Computed values

Ga2AlP3 (#186), Se substitutional on P (SeP) (next to 3 Al and 1 Ga), 1 of 18 replaced by DFT-PBE (remark: doubtful: it includes the strain energy of another functional's geometry) -> energy of substitution 0.69 eV
NaInSe2 (#166) by DFT-PBEsol -> cell parameter a 3.967 Å, c 20.87 Å [lab value: a = 3.972, c = 20.89 Å (powder, X-ray diffraction)]
MoGe2, (001) film, about 12 Å thick, with Al for the outermost Ge by DFT (r2SCAN) -> near-Fermi-level density of states (DOS, window half-width ≈ 0.2 eV) 0.745 states/eV per atom
Sb2SSeTe (#160), isolated sheet, 1 monolayer by HSE06@PBE -> computed minimum vertical band gap 1.592 eV
Al3PSb2 (#8), neutral P-on-Sb antisite defect (PSb), 30-atom host supercell by HSE06@PBE -> computed widest DOS gap near the Fermi level E_F 1.609 eV, computed HOMO-LUMO energy gap ΔE_HL 1.609 eV
LiGe (001) surface (#141), 11.4 Å thick by DFT-PBEsol (remark: doubtful) -> near-Fermi-level density of states (DOS, window half-width ≈ 0.2 eV) 0.204 states/eV per atom
YInSc2N4 (#25) by DFT (LDA) -> aggregate compressional wave velocity V_P 7.906 km s⁻¹, transverse acoustic velocity v_T in polycrystalline form 4.658 km s⁻¹, θ_D from the mean sound velocity 670.2 K
Si5CGe4 (R3m) by DFT (r2SCAN) -> near-Fermi-level density of states (DOS, window half-width ≈ 0.4 eV) 0.068 states/eV per atom
chalcopyrite ZnSiAs2 (110) surface, 5.9 Å thick by HSE03 -> E_vac − E_CBM 5.09 eV
Ru (0001) surface, 8.5 Å thick by DFT-PBE -> work function 5.01 eV [lab value: work function 5.4 eV (hcp, single crystal, (0001) face)]
K2SeBr3Cl3 (#166) by PBE+D3 -> computed energy gap 1.81 eV
ordered Na0.5Li0.5Ta0.5Nb0.5O3 (#146) by LAK -> harmonic mean of the directional hole effective masses 2.586 m0
CaPb3I8 (#164), isolated sheet, 1 monolayer by PET-OMat-S+D3(BJ) (machine-learned potential) -> cleaving energy 0.19 J m⁻²
ordered AlSe0.5S0.5 (#31) by DFT-PBE -> enthalpy of formation -0.74 eV per atom
SnSi2Ge3 (010) surface (#8), 6.1 Å thick hydrogen-passivated film by hybrid DFT (HSE06) -> E_vac − E_CBM 2.96 eV
Ga5BAs6 (#25), neutral B-on-As antisite defect (BAs) (site 1 of 4), relative to the pure elements, supercell of 24 atoms by WC (remark: doubtful: it includes the strain energy of another functional's geometry) -> formation energy 2.25 eV